DFT results

In the lab, NaLuS2 (R-3m) shows a volume of 21.49 Å³/atom (293 K, diffraction).
Task: estimate the LAK result for NaLuS₂ [R3̄m, #166].
Answer: volume 22 Å³/atom

Q: What does vdW-DF3-opt2 give for KGaSnSe₄ [I222, #23]?
A: The volume is 30 Å³/atom.

Q: What does r²SCAN+rVV10 give for LuNiC₂ [Amm2, #38]?
A: The volume is 11 Å³/atom.

In experiments on CoO (Fm-3m), the volume is 9.65 Å³/atom (diffraction).
Task: estimate the revPBE result for cubic CoO [Fm3̄m, #225].
Answer: volume 9 Å³/atom